Hg2SnSe4 (I-4): calculated and measured properties

Lattice constant a: calculated: LDA 5.718 Å | experiment: 5.78 Å (thiogallate (defect chalcopyrite)); 5.779 Å (thiogallate (defect chalcopyrite))
Density: calculated: r²SCAN+rVV10 7.05 g/cm³; optB86b-vdW 6.98 g/cm³; r²SCAN 6.83 g/cm³; LDA 7.417 g/cm³; HSEsol 7.15 g/cm³ | experiment: 7.03 g/cm³ (thiogallate (defect chalcopyrite)); 7.13 g/cm³ (thiogallate (defect chalcopyrite), calculated from lattice parameters, X-ray)
Volume: calculated: r²SCAN 29.01 Å³/atom; optB86b-vdW 28.41 Å³/atom; r²SCAN+rVV10 28.12 Å³/atom; GGA-PBEsol 27.73 Å³/atom; PET-OMAD-S (machine-learned potential) 27.64 Å³/atom; RPBE 32.77 Å³/atom; HSEsol 27.72 Å³/atom; MACE-MPA-0+D3(BJ) (machine-learned potential) 28.21 Å³/atom; LDA 26.57 Å³/atom | experiment: 27.55 Å³/atom (diffraction)